Calculated properties

crystal, space group, expt., method, V/N [Å³/atom]
Ni3Sb4Zr3, "I-43d, cubic", "volume = 18.60 Å³/atom (295 K, diffraction)", r2SCAN, 18.8
N5ScTi4, "Immm, orthorhombic", -, r2SCAN, 9.8
Mg2O9Ta2Zn2, "P-3c1, trigonal", -, r2SCAN, 10.8
Li6MgTe4, "Fd-3m, cubic", -, r2SCAN+rVV10, 25.1
Ag2CuPSe4, I-4, -, HSE06+D3, 22.4
R-Nb2O5, -, volume = 14.64 Å³/atom (diffraction), r2SCAN, 14.0
Ag2Al3Br2Li3Se6, "I-43m, cubic", -, r2SCAN+rVV10, 24.1
Ti4C3F, P63/mmc, -, r2SCAN, 10.8
Li4MgSb2, "R-3m, rhombohedral", -, HSE06, 19.9
BaPd, "P63/mmc, hexagonal", -, PBEsol, 29.6
Co4Fe3V, "Im-3m, cubic", -, r2SCAN, 11.6
Ti2TaW2C5, R-3m, -, r2SCAN, 10.7
Sc4SeTe4, "I4/m, tetragonal", -, r2SCAN, 26.6
TaMo2Ga, P4/nmm, -, PBEsol, 15.7
BaLaO32Rb31Ti7, "P1, triclinic", -, r2SCANh, 21.7
Bi3O8Sb, "P-1, triclinic", -, r2SCAN, 13.7
CNbW, "P4/nmm, tetragonal", -, r2SCAN, 13.1
CaTb3Y12N16, P4/mmm, -, r2SCAN, 14.9
BCLi, "P4/mbm, tetragonal", -, r2SCAN, 8.9
BeNi3, "I4/mmm, tetragonal", -, r2SCAN, 9.8
AsGaNi5Zn3, "P4mm, tetragonal", -, r2SCAN+rVV10, 12.3
B3Cr2, "Cmcm, orthorhombic", volume = 8.10 Å³/atom (diffraction), r2SCAN, 8.0
Ba5Cr2Cu2O7Te2, "I4/mmm, tetragonal", -, r2SCAN, 18.5
IrSiV, "F-43m, cubic", -, r2SCAN, 15.5